Simulation summary

LDA run on Sr2MgS3 in P-3m1, (10-10) surface, 10.5 Å film finished: computed minimum direct band gap = 1.368 eV
HSE06 run on geikielite (TiMgO3) in R-3, Ru_Ti, 1 in 14 (remark: doubtful) finished: computed largest spacing between adjacent energy levels near the Fermi level = 2.163 eV; vs experiment: undoped TiMgO3 (geikielite, R-3): band gap = 3.7 eV
r²SCAN run on Zn4Cu3Au in P4/mmm, V_Au^0, 32-atom cell finished: average outward relaxation of the first-neighbor shell around the defect = -0.068 Å, greatest distance moved by any host atom = 0.102 Å
N12 run on 1T-TiSe2 in P-3m1, Sc_Ti, 1 in 9 (remark: doubtful: it includes the strain energy of another functional's geometry) finished: ΔE_sub = -0.3 eV
PBEsol+SOC run on Pd2V in Immm finished: DOS near E_F (about ±0.2 eV) = 0.820 states/eV per atom
r²SCAN run on RhHf2 in Fd-3m finished: heat of formation = -0.6 eV per atom; vs experiment: formation enthalpy = -0.693 eV per atom (give or take 0.016)
r2SCAN+D3(BJ) run on GeSbSe3 in R-3 finished: heat of formation = -0.3 eV per atom
PBEsol run on purple plague (Al2Au), Hf_Au, 1 in 16 (remark: doubtful) finished: DOS near E_F (about ±0.4 eV) = 0.312 states/eV per atom
HSE06 run on IrPTe in Pca21, (010) surface, 18.2 Å film finished: average nearest-neighbor distance = 2.398 Å, film thickness measured between the outermost atomic centers = 16.65 Å, minimum interatomic distance = 2.267 Å
WC run on CuSr2Ba in R3m, Hf_Sr (site 1 of 2), 1 in 14 (remark: doubtful: it includes the strain energy of another functional's geometry) finished: ΔE_sub = 0.8 eV
PBEsol run on Ni4PtPdCo8 in Pm finished: cell volume per atom = 11 A^3/atom
HSE06 run on AgNCO in P21/m, Ga substituting for Ag, 1 in 8 finished: computed largest spacing between adjacent energy levels near the Fermi level = 4.020 eV, computed energy gap between occupied and unoccupied states = 4.020 eV
r2SCAN+SOC run on In2Cu3Pd3 in Pmmm, Sn_In, 1 in 8 finished: DOS near E_F (about ±0.4 eV) = 0.327 states/eV per atom
HSE06+D3(BJ) run on VSnS2Se2 in Pm, P substituting for Se (site 1 of 4), 12.5% P (remark: doubtful: the cell isn't fully relaxed) finished: DOS near E_F (about ±0.4 eV) = 0.290 states/eV per atom, spin polarisation near the Fermi level = 26.07 %, net spin magnetisation per cell = 4.383 μ_B, largest on-site spin moment = 1.756 μ_B
OFR2 run on Bi2FeZr6 in P31m, Sn_Bi, 1 in 6 (remark: doubtful: it includes the strain energy of another functional's geometry) finished: ΔE_sub = -0.2 eV
PBEsol run on CsAsH2 in Cm, neutral Cs vacancy, 48-atom cell (remark: doubtful: the moment doesn't fit the electron count, so bands are partly filled on this k-mesh) finished: net spin magnetisation per cell = 0.749 μ_B, largest on-site spin moment = 0.012 μ_B